tetragonal IrMn3 [I4/mmm, #139] (under biaxial strain of -1.2% in the (001) plane) was studied in PBEsol, where its cell volume per atom equals 11.3 Å³ per atom. Within PBEsol, monoclinic ordered Hg0.5Zn0.5Se [Cm, #8] (-1.5% uniaxial deformation along [11-20]) (remark: doubtful: it relaxed to a cell whose proportions differ from the given one's by over 8%) is found to have a strain energy per atom of 0.931 meV atom⁻¹ and a σ (uniaxial, tension positive) of -0.761 GPa. trigonal SnPd3SSe4 [P3m1, #156] was studied in MVS, where its DOS near EF (about ±0.2 eV) equals 0.406 states/eV per atom. Within mTASK, wurtzite MnSe (remark: not the ground state) is found to have a hole effective mass (harmonic mean over directions) of 0.383 mₑ and a largest local spin magnetic moment μ_spin of 4.641 μB. rhombohedral Pd9La2Sr [R-3m, #166] (at a pressure of 12 GPa) was studied in r2SCAN, where its cell volume per atom equals 17.8 Å³ per atom. monoclinic NiBa4P [P2/m, #10] was studied in r2SCAN, where its formation energy per atom equals -0.43 eV atom⁻¹. tetragonal ordered SrHf0.5Ti0.5O3 [P4mm, #99] was studied in MACE-MPA-0 (machine-learned potential), where its cell volume per atom equals 13.3 Å³ per atom. PtNb2Te6 [C2/m] was studied in rev-vdW-DF2, where its formation energy per atom equals -0.40 eV atom⁻¹. tetragonal Ni4AgCo3 [P4/mmm, #123] was studied in MACE-MPA-0 (machine-learned potential), where its formation energy per atom equals 0.09 eV atom⁻¹. hexagonal PtBaS3 [P6_3/mmc, #194] was studied in MN15-L, where its average electron effective mass equals 0.42 mₑ. Within SevenNet-l3i5 (machine-learned potential), orthorhombic Cu2MgGeTe4 [Amm2, #38] is found to have a compression modulus of 42 GPa. rhombohedral BiFe2NaO6 [R3, #146] (NM calculation) was studied in PBEsol, where its DOS near EF (about ±0.2 eV) equals 1.300 states/eV per atom and its relative energy vs. the run started from ferromagnetic order equals 531.9 meV per Fe atom. trigonal Ga2Zn2MgSr [P-3m1, #164] was studied in r2SCAN, where its cell volume per atom equals 20.6 Å³ per atom. In the lab, Gd2O3 (Ia-3) shows a volume of 15.70 Å³/atom (diffraction). Within SevenNet-l3i5 (machine-learned potential), monoclinic Gd2O3 is found to have a cell volume per atom of 14.8 Å³ per atom. Within LDA, triclinic SeS [P1, #1] (under biaxial strain of +3% in the (001) plane) is found to have a calculated Eg^dir of 1.985 eV. Within PBEsol, keatite (SiO2) [P43212] (-4.5% uniaxial strain along [110]) is found to have a mean ε_trans of 2.485 %.